Computed values

r2SCAN run on Ga4BAs5 [I-4m2], +1% uniaxial deformation along [100] finished: lowest optical phonon frequency at Γ (imaginary shown as negative) = 65.18 1/cm
PBEsol run on Ru2CuZn [P4mm] finished: mean atomic volume = 12.9 Å3/atom
HSE06 run on Ca2Ti2SnO8 [C2/m] finished: E_form = -2.89 eV atom⁻¹
PET-OMat-S (machine-learned potential) run on M'-LuTaO4, (100) in-plane biaxial strain of -2.4% finished: mean atomic volume = 12.2 Å3/atom; vs measured: unstrained LuTaO4 (P2/c): volume = 11.92 Å³/atom (diffraction)